Calculated properties

When α-NaAlH4 is calculated with DFT-r2SCAN, the calculated minimum direct band gap is 5.35 eV.
We ran DFT-HSE06 on PbThSi2O8 (space group I-4m2, No. 119) and found that its calculated minimum direct band gap is 2.06 eV.
We ran DFT-r2SCAN on BaTm2O4 (space group Pnma) (remark: 4f levels left out) and found that its calculated minimum direct band gap is 3.84 eV.
When Na3BaH5 (space group Cmcm, No. 63) is calculated with DFT-r2SCAN, the calculated minimum direct band gap is 3.29 eV.
We ran DFT-HSE06 on PbHfSi2O8 (space group Pmma, No. 51) and found that its calculated minimum direct band gap is 3.04 eV.
When CsBe2AlS4 (space group Ima2, No. 46) is calculated with DFT-HSE06, the calculated minimum direct band gap is 4.57 eV.
When NaAlF4 (space group C2/m, No. 12) is calculated with DFT-r2SCAN, the calculated minimum direct band gap is 7.44 eV.
We ran DFT-HSE06 on NaNbSeS (space group P63mc, No. 186) and found that its calculated minimum direct band gap is 1.64 eV.
We ran DFT-HSE06 on ilmenite NaBiO3 (space group R-3) and found that its calculated minimum direct band gap is 2.78 eV.
We ran DFT-HSE06 on Ca3Ga2N4 (space group C2/c) and found that its calculated minimum direct band gap is 3.18 eV.
When LaTeS (space group Cmce, No. 64) is calculated with DFT-HSE06, the calculated minimum direct band gap is 1.86 eV.
When double perovskite LiBa2ReO6 (space group Fm-3m) is calculated with DFT-HSE06, the calculated minimum direct band gap is 3.30 eV.
We ran DFT-HSE06 on ordered ZnTe0.5Se0.5 (space group P-4m2, No. 115) and found that its calculated minimum direct band gap is 1.97 eV. In experiments on ZnTe0.5Se0.5 (alloy, F-43m), the band gap is 2.3 eV.
We ran r2SCAN+rVV10 on Zr6CCl12 (space group R-3, No. 148) and found that its calculated minimum direct band gap is 0.70 eV.
When LiCu2I3 (space group Cmc21, No. 36) is calculated with DFT-HSE06, the calculated minimum direct band gap is 3.42 eV.
We ran DFT-HSE06 on CsCdSbSe3 (space group P21/c, No. 14) and found that its calculated minimum direct band gap is 2.40 eV.
We ran DFT-HSE06 on TlZnCl3 (space group P63/mmc, No. 194) and found that its calculated minimum direct band gap is 4.57 eV.
When rock-salt CsI is calculated with DFT-HSE06, the calculated minimum direct band gap is 4.98 eV. When CsI (Pm-3m) is measured, the band gap is 6.2 eV.
We ran DFT-HSE06 on HoOF (space group P-43m) (remark: 4f levels left out) and found that its calculated minimum direct band gap is 7.15 eV.
When YInF6 (space group Amm2) is calculated with DFT-HSE06, the calculated minimum direct band gap is 6.44 eV.
We ran DFT-HSE06 on tetragonal KN3 (space group I4/mcm) and found that its calculated minimum direct band gap is 5.57 eV.
We ran DFT-HSE06 on rock-salt TlI and found that its calculated minimum direct band gap is 2.59 eV. Experimentally, TlI (Cmcm) has a band gap of 2.79 eV.
We ran HSE06+D3 on TaSBr (space group P-3m1, No. 164) and found that its calculated minimum direct band gap is 1.22 eV, its density ρ is 8.32 g/cm3 and its formation energy ΔEcp relative to the most competing phases is 104 meV atom⁻¹.
When Tl3TaTe2Se2 (space group Fmm2) is calculated with HSE06+D3, the calculated minimum direct band gap is 1.70 eV, the density ρ is 7.67 g/cm3 and the formation energy ΔEcp relative to the most competing phases is 104 meV atom⁻¹.
We ran DFT-HSE06 on CsNO2 (space group Cm) and found that its calculated minimum direct band gap is 4.67 eV.
We ran DFT-HSE06 on PbGeO3 (space group R-3, No. 148) and found that its calculated minimum direct band gap is 4.31 eV.
We ran DFT-r2SCAN on Ca2SnSe4 (space group Fd-3m, No. 227) and found that its calculated minimum direct band gap is 0.14 eV.
When defect chalcopyrite ZnGa2S4 is calculated with DFT-HSE06, the calculated minimum direct band gap is 3.54 eV.
We ran r2SCAN+rVV10 on beta-FeSe (space group P4/nmm, No. 129) and found that its calculated minimum direct band gap is 0.65 eV.
We ran DFT-HSE06 on KNaZn2P2 (space group P-3m1, No. 164) and found that its calculated minimum direct band gap is 1.91 eV.
When BaScInSe4 (space group Pnma, No. 62) is calculated with DFT-HSE06, the calculated minimum direct band gap is 2.14 eV.
We ran DFT-HSE06 on Pb2ZnTeO6 (space group Fm-3m, No. 225) and found that its calculated minimum direct band gap is 3.22 eV.